Simulation summary

With r²SCAN, we obtain for CuO2Sc (space group C2/m, monoclinic) a V/N of 13 Å3/atom. Measurements on CuO2Sc (P63/mmc) find a volume of 12.78 Å³/atom (200 K, diffraction).

With SevenNet-l3i5+D3(BJ) (machine-learned potential), we obtain for SbSc3Se2Te4 (space group R3m, rhombohedral) (remark: without LO-TO splitting) a top zone-centre optical mode of 255 1/cm.

With optPBE-vdW, we obtain for Al4AsTe3 (space group I4/mmm, tetragonal) a V/N of 24 Å3/atom.

With MACE-MPA-0 (machine-learned potential), we obtain for Al5As3P2 (space group R3m, rhombohedral) a ΔEf of -0.5 eV per atom.

With DFT-LDA, we obtain for CdMgPd3Si (space group R3m, rhombohedral) (-0.8% uniaxial deformation along [1-100]) an electronic density of states near the Fermi level (within about 0.2 eV) of 0.215 states/eV per atom.

Calculations on NbVP (space group P-62m) with HSE yield an electronic density of states near the Fermi level (within about 0.2 eV) of 0.332 states/eV per atom.

With r²SCANh, we obtain for CdHgS2 (space group P3m1, trigonal) (3/3 superlattice) a calculated Eg of 1.0 eV.

With r²SCAN, we obtain for InGaAlP3 (space group P3m1) a calculated Eg of 1.5 eV.

Calculations on RuAl2 (space group I4/mmm) with optPBE-vdW yield a V/N of 14 Å3/atom.

With SevenNet-0 (machine-learned potential), we obtain for LiCaCO3F (space group P-6m2) (remark: without LO-TO splitting) a top zone-centre optical mode of 1383 1/cm.

With HSE12, we obtain for Ag2LiPdZr8 (space group I4/mmm, tetragonal) (strained +3% in shear between [100] and [001]) an electronic density of states near the Fermi level (within about 0.4 eV) of 0.411 states/eV per atom, an E_strain of 3.181 meV/atom and a shear component of the stress tensor of 1.679 GPa.

Calculations on I6SnSr2 (space group C2/m, monoclinic) with rVV10 yield a ΔEf of -1.7 eV per atom.

Calculations on As5B2In3 (space group I-4m2, tetragonal) with TASK yield a calculated direct band gap of 0.252 eV.

Calculations on AlIn3Sb4 (space group Pm, monoclinic) with MACE-MPA-0 (machine-learned potential) yield a ΔEf of -0.1 eV per atom.

With rVV10, we obtain for AsGe2PSe2 (space group P-1, triclinic) a V/N of 25 Å3/atom.

With GGA-PBEsol, we obtain for B2Fe (space group P6/mmm, hexagonal) an electronic density of states near the Fermi level (within about 0.2 eV) of 0.649 states/eV per atom, a mean carrier speed at the Fermi energy of 3.334 10⁵ m/s, a spin polarization near the Fermi level of -47.17 % and a largest single-site spin moment (m_max) of 0.621 Bohr magnetons.